Computed values

Ge5Sn7 (Cm) by DFT-PBEsol => density of states within about 0.4 eV of the Fermi level 0.154 states/eV per atom
MnCoNi2 (Pmmm) by DFT-PBEsol => density of states within about 0.4 eV of the Fermi level 1.278 states/eV per atom, largest spin moment on one atom 2.845 μB
nickel tungstate (Cmmm, no. 65), magnetic ordering: ferromagnetic by optB88-vdW => density of states within about 0.4 eV of the Fermi level 0.310 states/eV per atom, spin polarisation near the Fermi level -6.82 %, largest spin moment on one atom 1.250 μB [measured: NiWO4 (P2/c): ordered moment = 2.25 μB (single crystal, for Ni, single-crystal neutron diffraction)]
Al3Ga3N4Sb2 (P3m1) by rVV10 => density of states within about 0.4 eV of the Fermi level 0.187 states/eV per atom
Mg14SnSb (Amm2), -2.4% biaxial strain in the (001) plane by DFT-PBEsol => density of states within about 0.4 eV of the Fermi level 0.435 states/eV per atom, mean in-plane stress, positive in tension -2.243 GPa
Al10CoMo (R-3, no. 148) by DFT-PBE => density of states within about 0.4 eV of the Fermi level 0.453 states/eV per atom
Cu2P2Se7 (C2/m) by DFT-PBEsol => density of states within about 0.4 eV of the Fermi level 0.657 states/eV per atom
CrMoN4W2 (P3m1, no. 156) by r²SCAN+rVV10 => density of states within about 0.4 eV of the Fermi level 0.503 states/eV per atom
lautite (CuAsS) (Pnma), +1% biaxial strain in the (010) plane by revTPSS => density of states within about 0.4 eV of the Fermi level 0.083 states/eV per atom
Nb3O8W (Pmmm, no. 47) by LAK => density of states within about 0.4 eV of the Fermi level 0.435 states/eV per atom
SnHf2MoS8 (P3m1) by rVV10 => density of states within about 0.4 eV of the Fermi level 0.227 states/eV per atom
HfMoSi4 (Cmme, no. 67) by LDA (VWN) (remark: doubtful) => density of states within about 0.4 eV of the Fermi level 0.296 states/eV per atom
Zr2Al3C4 (P63/mmc), +4.5% shear strain between [0001] and [11-20] by TPSS => density of states within about 0.4 eV of the Fermi level 0.112 states/eV per atom
HfNbO4 (Pmn21) by vdW-DF2 => density of states within about 0.4 eV of the Fermi level 0.500 states/eV per atom
LuPtBi (P42/mmc) by DFT (r2SCAN) => density of states within about 0.4 eV of the Fermi level 0.434 states/eV per atom
Mo2ReS8Ti (P3m1, no. 156) by PBE+D3(BJ) (remark: doubtful) => density of states within about 0.4 eV of the Fermi level 0.297 states/eV per atom, spin polarisation near the Fermi level 18.29 %
Ir3O8W (Cmmm, no. 65) by DFT (r2SCAN) => density of states within about 0.4 eV of the Fermi level 0.409 states/eV per atom
S7SeTaW3 (P3m1, no. 156) by rev-vdW-DF2 => density of states within about 0.4 eV of the Fermi level 0.197 states/eV per atom
PdCu7In4 (P-3m1), -0.5% uniaxial strain along [11-20] by WC => density of states within about 0.4 eV of the Fermi level 0.228 states/eV per atom
NiTi2 (Fd-3m, no. 227), under an applied pressure of 3 GPa by DFT-PBE (remark: doubtful: the average over energy may be far from the value at the Fermi level itself, and can even change the other way) => density of states within about 0.4 eV of the Fermi level 1.443 states/eV per atom
Co12TaTi3 (R-3m, no. 166), under biaxial strain of +1.2% in the (0001) plane by optB86b-vdW => density of states within about 0.4 eV of the Fermi level 1.220 states/eV per atom
nickel (I4/mmm, no. 139) by WC (remark: doubtful) => density of states within about 0.4 eV of the Fermi level 2.121 states/eV per atom
HfMoCN (P-6), at 8 GPa by DFT (r2SCAN) => density of states within about 0.4 eV of the Fermi level 0.285 states/eV per atom
Co4NiSi10 (R-3m, no. 166), under biaxial strain of +2.4% in the (10-10) plane by DFT-PBEsol => density of states within about 0.4 eV of the Fermi level 0.284 states/eV per atom